(11-20) ordered In0.5Ga0.5N surface (space group R-3m, no. 166), t_film = 7.8 Å; GGA-PBEsol; workfunction: 4.56 eV
(11-20) lonsdaleite Ge surface, 8.0 Å slab, dangling bonds saturated with H; SCAN; electron affinity (EA): 3.14 eV
tetradymite-type Sb2SeTe2 (space group R-3m, no. 166), neutral Te monovacancy, supercell of 35 atoms; HSE06@PBE (remark: doubtful: the step to a band edge, which was taken from another method's bands, may not hold here); calculated largest energy gap near the Fermi level: 0.206 eV; calculated energy gap between occupied and unoccupied states: 0.206 eV [experimental value: undoped Sb2SeTe2 (R-3m): band gap = 0.34 eV (296 K, optical transmission)]
Cd5ZnS2Se4 (space group P3m1), neutral Se-on-S antisite (site 2 of 2), 36-atom cell; PBE0@PBE; calculated largest energy gap near the Fermi level: 2.235 eV
MnP2O6 (space group P-31m, no. 162); PBEsol+U; largest atomic spin magnetic moment: 4.692 μ_B
CoAg3Al6 (space group P3m1, no. 156), Cd substituting for Al (next to 1 Co), site fraction 1/18; PET-OMat-S (machine-learned potential); substitution energy E_sub: 0.40 eV
TiV3Co3PdSi4 (space group Pm); GGA-PBEsol; V/N: 12.4 A^3/atom
ordered In0.5Ga0.5Se0.5Te0.5 (space group R3m, no. 160), I substituting for Te, site fraction 1/7; r²SCAN+D3(BJ); substitution energy E_sub: 1.07 eV
ordered Al0.5Ga1.5O3 (space group Cm, no. 8), neutral Ga monovacancy (site 3 of 3), supercell of 30 atoms; GGA-PBEsol; net μ_spin per cell: 2.999 μ_B; largest atomic spin magnetic moment: 0.563 μ_B
GaCl2 (space group Pnna), (001) surface, 4.7 Å film; WC (remark: doubtful: it includes the strain energy of another functional's geometry); surface formation energy: 0.09 J m⁻²
(10-11) Ta2C surface (space group R-3m, no. 166), t_film = 13.2 Å; r²SCAN+SOC; calculated bandgap: 0.00 eV [experimental value: bulk Ta2C (hexagonal L'3 type, P63/mmc): band gap = 0 eV (a metal, no gap)]
RbLaO2 (space group R-3m), N substituting for O, 1 in 14; GGA-PBE; net μ_spin per cell: 1 μ_B